DFT results

formula & symmetry & system & functional & remark & result & measured \\
\hline
NbRu$_2$Al & Fm$\bar{3}$m & V$_{Al}^{0}$, 32-atom cell, μ$_i$ = μ$_i$(pure element) & PET-MAD-S 1.6 (machine-learned potential) & - & ΔE$_f$ 3.94 eV & - \\
ScAlCTe & R3m & V$_{Sc}^{0}$, 28-site supercell & r2SCANh & - & calculated maximum gap around the Fermi energy 1.352 eV; calculated gap between the highest occupied and lowest unoccupied levels 1.352 eV; total magnetic moment per cell 3 Bohr magnetons; max. atomic spin moment m$_s$ 0.329 Bohr magnetons & - \\
SnGePCl & Pmn21 & - & PBE+D2 & - & average electron effective mass 0.46 mₑ & - \\
Mo$_2$S$_3$Se & P$\bar{6}$m2 & Re$_{Mo}$ (site 1 of 3), 1 in every 12 substituted & PBEsol & doubtful & total magnetic moment per cell 0.000 Bohr magnetons; max. atomic spin moment m$_s$ 0.000 Bohr magnetons & - \\
Fe$_3$CoNi$_2$(110) & Pmmm & 6.2-Å-thick slab & MEAM (force field) & - & surface energy σ 2.01 J/m^2 & - \\
Ti2CdPb & I4/mmm & - & PBE & - & mean density of states in a window of roughly ±0.4 eV centred on E$_F$ 0.926 states/eV per atom & - \\
BaZrO$_3$ & P6$_3$/mmc & - & PBEsol & - & calculated maximum gap around the Fermi energy 3.143 eV; calculated gap between the highest occupied and lowest unoccupied levels 3.143 eV & BaZrO3 (cubic perovskite, Pm-3m): band gap = 4.74 eV (UV-visible transmittance) \\
Ti3SiO8 & Immm & - & vdW-DF2 & doubtful: it includes the strain energy of another functional's geometry & ΔH$_f$ -3.13 eV atom⁻¹ & - \\
GdSc$_4$In$_3$O$_{12}$ & P3m1 & - & PBE & - & magnetization M 0.35 μB/atom & - \\
Fe$_4$Co$_3$Pd & Im$\bar{3}$m & Co$_{Pd}^{0}$, 32-site supercell & LDA & - & spin polarization near E$_F$ -65.49 %; total magnetic moment per cell 67.6 Bohr magnetons; max. atomic spin moment m$_s$ 2.694 Bohr magnetons & - \\
Sc$_2$O$_3$(10$\bar{1}$1) & P$\bar{3}$m1 & 10.3-Å-thick slab & HSE06 & - & calculated bandgap energy 1.51 eV & bulk Sc2O3 (Ia-3): band gap = 6.3 eV \\
Al$_2$PAs(11$\bar{2}$0) & R$\bar{3}$m & 5.5-Å-thick slab & r²SCAN & doubtful: it includes the strain energy of another functional's geometry & surface energy σ 1.06 J/m^2 & - \\